Calculated properties

compound; space group; case; theory; remark; result; measured
hafnium zirconium carbide HfZrC2; P4/mmm, #123; -; r2SCAN; -; "modulus of elasticity in shear 184 GPa; elastic modulus (E) 439 GPa"; -
barium thulium bismuth oxide Ba2TmBiO6; R-3, #148; -; r2SCAN; 4f moments left out; magnetic moment 0.00 Bohr magnetons per atom; -
La2IrCu3; Fmmm; (101) surface; r2SCAN; -; specific surface energy 1.10 J m-2; -
M-yttrium tantalate; -; -; HSE06; -; formation energy per atom -3.39 eV atom⁻¹; formation enthalpy -2067 kJ/mol (powder, 298 K, oxide melt solution calorimetry)
Sr3Cu3Zn intermetallic; Cmcm, #63; -; r2SCAN; -; "mass per unit volume 4.94 g/cm3; energy relative to competing phases 50 meV atom⁻¹; cohesive energy (E_coh) 2.72 eV atom⁻¹; D(EF) 0.43 per eV per atom"; -
yttrium zirconium nitride Y5ZrN6; C2/m, #12; -; r2SCAN; -; "modulus of elasticity in shear 138 GPa; elastic modulus (E) 331 GPa"; -
LaGaSe2; Pm; -; r2SCAN+rVV10; -; "mass per unit volume 6.19 g/cm3; energy relative to competing phases 28 meV atom⁻¹; cohesive energy (E_coh) 4.78 eV atom⁻¹"; -
magnesium zinc tin arsenide MgZnSn2As4; I-4, #82; -; r2SCAN+rVV10; -; magnetic moment 0.00 Bohr magnetons per atom; -
SrMo2O5(SeO3)2; P-1, #2; -; HSE06; -; "calculated smallest direct band-gap energy Eg,dir 4.15 eV; bandgap calculated with spin–orbit coupling (SOC) 4.07 eV; mass per unit volume 3.97 g/cm3; energy relative to competing phases -18 meV atom⁻¹"; -
rutile stannic oxide; -; face: (3 0 1); r2SCAN+rVV10; -; A({301})/A_total from the Wulff construction 7 %; -
Ni15Si24Bi; P3m1, #156; -; r2SCAN; -; bulk modulus B0 156 GPa; -
V6GaSn; Pm-3; -; r2SCAN; -; "mass per unit volume 6.86 g/cm3; energy relative to competing phases 35 meV atom⁻¹; cohesive energy (E_coh) 4.44 eV atom⁻¹; D(EF) 0.83 per eV per atom"; -
niobium vanadium carbide NbV2C2; R-3m, #166; Cl at an interstitial site; r2SCAN; -; net cell magnetic moment change ΔM for one added Cl atom 1.02 μB; -
magnesium nickel silicide MgNiSi2; P2_1/m, #11; -; r2SCAN; -; formation energy per atom -0.30 eV atom⁻¹; -
wolframite-type indium vanadate; -; -; HSE06; -; magnetic moment 0.00 Bohr magnetons per atom; -
Cu10Hg3Zn2Sn5S20; C2, #5; Mg at an interstitial site; a hydrogen-like model (on r2SCAN's band mass); a hydrogen-like estimate; "depth of the donor charge transition level from the CBM 0.01 eV; ionization energy of the deepest defect level, measured from the nearer band edge 0.03 eV"; -
Nd3NSe3; Pnma, #62; (101) facet; r2SCAN+rVV10; -; specific surface energy 0.67 J m-2; -
Ca2LaZn intermetallic; I4/mmm, #139; -; r2SCAN+rVV10; -; formation energy per atom -0.15 eV atom⁻¹; -
Cu2ZnGeTe2S2; Pmn2_1, #31; (120) facet; r2SCAN; -; specific surface energy 0.23 J m-2; -
AgBe4Cd3Sn8P16; I-4, #82; -; r2SCAN; -; volume per atom 22.3 Å3/atom; -
HoY3Fe4Ge8O28; P1, #1; Mg at an interstitial site; r2SCAN+U; 4f moments left out; net cell magnetic moment change ΔM for one added Mg atom 2 μB; -
Ni31Ga intermetallic; I4/mmm, #139; -; r2SCAN; -; magnetic moment 0.69 Bohr magnetons per atom; -
rhombohedral cadmium titanium oxide; -; neutral missing Cd atom, Cd-rich; r2SCAN; -; E_f 5.35 eV; -
yttrium aluminium monoclinic (Y4Al2O9); -; compare: mixture; RPBE; -; bandgap computed using the RPBE functional 4.47 eV; -